Calculated properties

- Sc2ZnSnN4 (space group #6), neutral vacant tin site, calculated in a cell of 32 atoms: PBE0 (remark: doubtful) calculated widest band gap in the vicinity of the Fermi level 1.506 eV, total spin magnetic moment of the cell 2 μ_B
- Y2Co2Ga (space group #127): PET-OMat-S (machine-learned potential) bulk modulus K 87 GPa
- TlPS3 (space group #71), (110) facet, 15.4 Å thick film: optB88-vdW conduction band minimum below the vacuum level 4.01 eV
- RbKSc2S4 (space group #187), lutetium-on-scandium substitution, 1 in every 8 substituted: rev-vdW-DF2 (remark: doubtful: it includes the strain energy of another functional's geometry) ΔE_sub -0.25 eV
- HfZr2PtSe8 (space group #10), tellurium-on-selenium substitution (next to 2 Pt and 1 Zr), 1 in every 16 substituted: B3PW91 calculated widest band gap in the vicinity of the Fermi level 1.469 eV, calculated energy of the lowest unoccupied state relative to the highest occupied state 1.469 eV
- Y3Pd3Ag2 (space group P63/mcm), neutral Ag vacancy, 32-atom cell: PBEsol density of states N(E) averaged over approximately E_F ± 0.4 eV 0.613 states/eV per atom
- rock-salt SnSe (space group Fm-3m), Co substituting for Sn, 6.25% Co: r2SCAN (remark: doubtful) total spin magnetic moment of the cell 3 μ_B
- AgNCO (space group #63), zinc-on-silver substitution, doped with 12.5% zinc: HSE06+D3(BJ) calculated widest band gap in the vicinity of the Fermi level 2.640 eV, calculated energy of the lowest unoccupied state relative to the highest occupied state 0.000 eV; vs experiment: undoped AgNCO (Cmcm): optical gap 4.0 eV (optical)
- BaVS2O8 (space group #148), neutral vacant sulfur site, calculated in a cell of 36 atoms: TASK total spin magnetic moment of the cell 3.001 μ_B, highest spin magnetic moment among all atomic sites 1.210 μ_B
- Mn2Zn5, (001) film, about 10 Å thick ({11-23} on the underlying hexagonal axes), with Ni for the outermost Mn: HSE06 total magnetic moment per atom 0.76 μ_B/atom
- RhPt2Zn4 (space group I4/mmm): PET-OMAD-S (machine-learned potential) (remark: doubtful: it relaxed to a cell whose proportions differ from the given one's by over 8%) polycrystalline shear modulus in the Voigt-Reuss-Hill approximation 62.31 GPa, Young's modulus E in the Hill approximation 164.8 GPa, c11 206.4 GPa, c12 126.3 GPa, c13 135.4 GPa, c33 184.8 GPa
- Rb2NaScBr6 (space group #87), tellurium-on-bromine substitution (2-fold site), 1 in every 30 substituted: PBEsol calculated widest band gap in the vicinity of the Fermi level 2.093 eV, calculated energy of the lowest unoccupied state relative to the highest occupied state 0.000 eV
- CdHgS2 (space group I-42d), neutral Cu interstitial, 32-atom cell, from the pure elements: vdW-DF2 (remark: doubtful: it includes the strain energy of another functional's geometry) defect formation enthalpy ΔH_f 1.56 eV
- Hf2TiMoN2 (space group Amm2), (010) surface, 3.7 Å film: HISS density of states N(E) averaged over approximately E_F ± 0.2 eV 0.402 states/eV per atom
- RbLiSnBr6 (space group #149): HSE06 calculated bandgap energy 3.16 eV
- Hf2Ti3Si4 (space group #14): r²SCAN+SOC (remark: doubtful: it includes the strain energy of another functional's geometry) formation energy per atom -0.92 eV/atom